DFT results

| Formula | Symmetry | Case | Method | Remark | Result | measured |
|---|---|---|---|---|---|---|
| α-AlF₃ | R3̄c | - | PBE | - | density 3.003 g/cm³; mean distance to the nearest neighbour 1.823 Å; lattice constant a 5.050 Å; lattice constant c 12.61 Å; mean distance from the Al site to its 6 nearest neighbours 1.823 Å | density 3.1 g/cm³ (trigonal), a = 4.92 Å (hexagonal) |
| SbGaSe₂Te | - | 2D sheet, biaxially strained in plane by +1% | PBEsol | doubtful | electron affinity 4.41 eV | - |
| Pd2NCl | P-4m2 | on the lattice of Pt2NCl | PBEsol | - | mean distance to the nearest neighbour 2.120 Å; mean distance from the Pd site to its 2 nearest neighbours 2.000 Å | - |
| Ca2Cr2O5 | Pbam | +1% biaxial strain in the (001) plane | PBEsol | not the ground state | volume 11.5 Å³ per atom | - |
| TaNbO₅ | I4mm | - | CHGNet 0.3.0 (machine-learned potential) | - | volume 19.4 Å³ per atom | - |
| MoB | I4₁/amd | - | PBE | - | formation energy -0.52 eV per atom | formation enthalpy -103.9 kJ/mol (powder, 298 K) |
| ordered V₅Sn₁.₅Si₁.₅ | P6̄2m | - | SevenNet-0 (machine-learned potential) | - | lowest optical phonon at the zone centre (negative if imaginary) 56.22 cm⁻¹ | - |
| tetra-auricupride (AuCu) | - | under biaxial strain of +1% in the (001) plane | rev-vdW-DF2 | - | volume 14.8 Å³ per atom | unstrained AuCu (P4/mmm): volume 14.39 Å³/atom (diffraction) |
| Ni₂AlFe | P4/mmm | uniaxial strain ∥ [001]: +1.5% | revPBE | - | net magnetic moment 0.87 μB per atom | - |
| BaReO₃ | P6₃mc | - | MACE-MPA-0 (machine-learned potential) | doubtful: it relaxed to a cell whose proportions differ from the given one's by over 8% | formation energy -2.10 eV per atom | - |
| zinc-blende GaBi | - | (110) biaxial strain, ε∥ = -3%, ε⊥ = 0 | PBEsol+SOC | - | density of states within about 0.2 eV of the Fermi level 0.122 states/eV per atom | - |
| Hf₃Nb₃Al₂C₄ | P3̄m1 | uniaxial strain ∥ [0001]: -0.75% | PET-MAD-S 1.6 (machine-learned potential) | - | volume 14.2 Å³ per atom | - |
| Zr₅C₂N₃ | R3̄m | (0001) biaxial strain, ε∥ = -2.25%, ε⊥ = 0 | PBE | - | density of states within about 0.2 eV of the Fermi level 0.251 states/eV per atom; energy relative to the unstrained cell 24.63 meV/atom; mean in-plane stress, positive in tension -14.40 GPa | - |
| alpha-Zr | P6₃/mmc | - | r²SCAN | without LO-TO splitting | highest zone-center phonon frequency 140 cm⁻¹ | - |
| Hf₂GeSiO₈ | I4̄ | under biaxial strain of +1.6% in the (001) plane | PBEsol | doubtful | energy relative to the unstrained cell 7.597 meV/atom | - |
| NaO | P63/mmc | - | PBE | - | volume 16.8 Å³ per atom | NaO (P-62m): volume 12.40 Å³/atom (diffraction) |
| Fe₃Co₃Ga₂ | R3̄m | - | SevenNet-l3i5 (machine-learned potential) | not the ground state | volume 11.8 Å³ per atom | - |
| PbCdSeTe | P3m1 | - | PBE | - | lowest optical phonon at the zone centre (negative if imaginary) 22.61 cm⁻¹ | - |
| zinc-blende SnC | F-43m | - | SCAN | - | volume 16.0 Å³ per atom | - |
| ZrCrN₂ | P6̄m2 | at the lattice parameters of ZrWN₂ | LAK | doubtful | calculated band gap 0.00 eV | - |
| SnZnO₂ | P2₁/m | - | HSE06 | - | calculated band gap 2.14 eV | - |
| alpha-PbO2-type SnO2 | Pbcn | -0.75% uniaxial strain along [100] | PET-OMat-S (machine-learned potential) | - | energy relative to the unstrained cell 0.295 meV/atom; uniaxial stress, positive in tension -1.000 GPa | - |
| Cd₆S₅Se | P3m1 | - | HSE06@PBE | - | calculated smallest direct gap 1.514 eV | - |
| CsNaF2 | R-3m | - | LDA | - | volume 17.4 Å³ per atom | - |